compound; space group; system; theory; remark; ω_max(Γ) [cm⁻¹]; experiment
FeSi2; P4/mmm; +1.5% uniaxial strain along [100]; PET-OMat-S (machine-learned potential); without LO-TO splitting; 528; -
ordered InTe0.5Se0.5; R3m; (0001) biaxial strain, ε = -4.5%; PET-OMAD-S+D3(BJ) (machine-learned potential); without LO-TO splitting; 227; -
ordered ZnSe0.5Te0.5; P3m1; uniaxial strain ε = +2% along [0001]; SevenNet-l3i5 (machine-learned potential); without LO-TO splitting; 185; -
GaP; -; (110) biaxial strain, ε = -1%; DFT (PBEsol); without LO-TO splitting; 366; unstrained GaP (F-43m): highest zone-centre phonon 364.2 cm⁻¹ (far-infrared ellipsometry)
ordered Mg0.5Zn0.5O; P-4m2; (100) biaxial strain, ε = +1.2%; DFT-LDA; "doubtful; without LO-TO splitting"; 544; -
MoSe2; -; freestanding sheet, isotropic in-plane strain of +0.5%; MACE-MPA-0+D3(BJ) (machine-learned potential); without LO-TO splitting; 337; -
K2CaZrO4; F-43m; -; MACE-MPA-0 (machine-learned potential); without LO-TO splitting; 857; -
Li2RhGa; F-43m; -; MACE-MPA-0 (machine-learned potential); without LO-TO splitting; 416; -
wurtzite Si0.5Ge0.5; -; -; rev-vdW-DF2; without LO-TO splitting; 396; Si0.5Ge0.5 (diamond-type random alloy, Fd-3m): highest zone-centre phonon 490 cm⁻¹ (film, 300 K, Raman scattering)
Fe3GaP; Pm-3m; -; PET-OMat-S (machine-learned potential); without LO-TO splitting; 558; -
Fe3Pt2Ni5; C2/m; -; EAM (force field); without LO-TO splitting; 296; -
TiSnSe4; -; freestanding sheet, isotropic in-plane strain of -1.5%; DFT-LDA; without LO-TO splitting; 282; -